Computed values

At the GGA-PBEsol level, L12 Ir₃Hf shows a theoretical band gap of 0.00 eV.

According to HSE, IrCsTe₂ (P6₃/mmc, No. 194) has a theoretical band gap of 1.55 eV.

According to GGA-PBEsol, Al₂Pt₄ScY (P-6m2, No. 187) has a bulk resistivity at room temperature of 19.0 micro-ohm cm.

At the HSE level, Cd₂OSe (Pnma, No. 62) shows a cell volume per atom of 20.5 Å³ per atom.

According to HSE, Cr₂Ta₃ (I4/mmm, No. 139) (on the lattice of Ta3Mo2) has a theoretical band gap of 0.00 eV.

In the lab, unstrained MgSiN2 (wurtzite-type superstructure, orthorhombic, Pna21) shows a band gap of 5.6 eV (powder, X-ray absorption and emission spectroscopy). At the HSE level, orthorhombic magnesium silicon nitride (Pna2₁, No. 33) (+0.75% biaxial strain in the (100) plane) shows a theoretical band gap of 5.46 eV.

At the GGA-PBEsol level, CuIr₂Nb (I4/mmm, No. 139) shows a cell volume per atom of 14.2 Å³ per atom.

According to HSE03, ZrTa2W3 (P4/mmm) has a density of states within about 0.2 eV of the Fermi energy of 0.885 states/eV per atom.

According to rev-vdW-DF2, MgSrO₂ (P3₁21, No. 152) (remark: doubtful: it includes the strain energy of another functional's geometry) has a heat of formation of -2.85 eV/atom.

According to HSE, tetragonal CuSrO₂ (+2.25% uniaxial strain along [100]) has a cell volume per atom of 13.3 Å³ per atom.

According to r²SCAN, TiCuAu (I4mm) has a density of states within about 0.2 eV of the Fermi energy of 0.395 states/eV per atom, a Fermi-surface average of vF of 3.656 10⁵ m/s, a spin polarization near the Fermi level of 40.84 % and a largest local magnetic moment (spin contribution) of 0.371 μB.

According to GGA-PBEsol, TiBiSe2 (P-6m2) (remark: without LO-TO splitting) has an ω_max(Γ) of 345 cm^-1.

At the LDA+U level, CuCa₂O₂Cl (R-3m, No. 166) shows a harmonic average of the effective mass of holes over crystal directions of 3.663 m_0.

According to r²SCAN, ordered MgS₀.₂₅Se₀.₇₅ (I-42m, No. 121) (remark: without LO-TO splitting) has an ω_max(Γ) of 327 cm^-1.

According to PET-OMat-S (machine-learned potential), CuGdO₂ (P6₃/mmc, No. 194) (at 1.5 GPa) has a cell volume per atom of 16.1 Å³ per atom.

At the r²SCAN level, CuNb₂Ti₃ (P4/mmm, No. 123) shows a density of states within about 0.2 eV of the Fermi energy of 1.470 states/eV per atom, a direction-averaged Drude plasma frequency of 5.128 eV, an ab-plane unscreened plasma frequency of 5.955 eV, a Drude plasma frequency for light polarized along c of 2.821 eV, a direction-averaged ρλ of 6.465 10⁻¹⁶ Ω m² and a product of resistivity and electron mean free path in the ab plane of 4.814 10⁻¹⁶ Ω m².

According to GGA-PBEsol, SrCo2P2 (P3221) has a heat of formation of -0.84 eV/atom.

At the GGA-PBEsol level, rock-salt TiC (Fm-3m) (+1% uniaxial strain along [110]) (remark: without LO-TO splitting) shows an ω_max(Γ) of 544 cm^-1.

At the r²SCAN+D3(BJ)-ATM level, BiBaPO₆ (P312, No. 149) (remark: doubtful) shows a harmonic average of the effective mass of holes over crystal directions of 4.918 m_0.

At the PET-OMat-S (machine-learned potential) level, Li₆AsBi (P-6m2, No. 187) shows a C44 of 16.45 GPa, a Poisson's ratio (Hill) of 0.175, a polycrystalline longitudinal elastic wave velocity vl of 4.085 km/s, a speed of sound (shear waves, polycrystal) of 2.565 km/s and a Debye temperature derived from elastic moduli of 317.1 K.

According to GW (G0W0@HSE06), AlSc₂N₃ (P-3m1, No. 164) (-1.5% biaxial strain in the (0001) plane) has a theoretical min. direct gap of 3.202 eV.

According to GGA-PBEsol, AgAl4 (R-3m) (+2% uniaxial strain along [11-20]) has a theoretical band gap of 0.00 eV.

At the GGA-PBEsol level, Be₅HgS₃Se₃ (P3m1, No. 156) shows a low-frequency dielectric constant of 9.9.

According to LDA, Au2InCuSb2 (R3m) has a density of states within about 0.2 eV of the Fermi energy of 0.431 states/eV per atom.

According to vdW-DF2, InAsS (P21/m) (remark: doubtful: it relaxed to a cell whose proportions differ from the given one's by over 8%) has a heat of formation of -0.39 eV/atom.

According to GGA-PBEsol, Ga₄InAsN₃Sb (Cm, No. 8) has a heat of formation of -0.07 eV/atom.

According to PBEsol+DMFT, Al₃Rh₂Nb (P4/mmm, No. 123) has a largest long-lived d-shell local moment in the paramagnetic state of 0.047 μB, a largest unscreened (instantaneous) d-shell local moment of 1.711 μB and a quasiparticle mass renormalization of 1.088.

According to r²SCAN, metacinnabar (mercury sulfide) (+1.2% shear strain between [110] and [001]) has a lowest zone-center optical phonon frequency (negative if imaginary) of 156.0 cm^-1.

At the HSE12s level, Y3PtAl3Sn2 (P-62m) shows a theoretical band gap of 0.00 eV.

According to r²SCAN, WTi₂ (I4/mmm, No. 139) has a C13 of 112.3 GPa, a C33 of 174.8 GPa, a C44 of 25.67 GPa, a Poisson's ratio (Hill) of 0.374, a polycrystalline longitudinal elastic wave velocity vl of 4.630 km/s and a speed of sound (shear waves, polycrystal) of 2.078 km/s.

According to vdW-DF2, RuCs₂ClBr₅ (I4mm, No. 107) has a cell volume per atom of 33.8 Å³ per atom.

At the HSE level, Cu₃AgPt₂ (P4/mmm, No. 123) shows a density of states within about 0.2 eV of the Fermi energy of 0.275 states/eV per atom.